Calculated properties

θ-Al$_2$O$_3$, -0.8% uniaxial strain along [010] by rigid-ion Morse (force field) => mean atomic volume 8.9 Å³/atom [measured: unstrained Al2O3 (C2/m): volume 9.37 Å³/atom (diffraction)]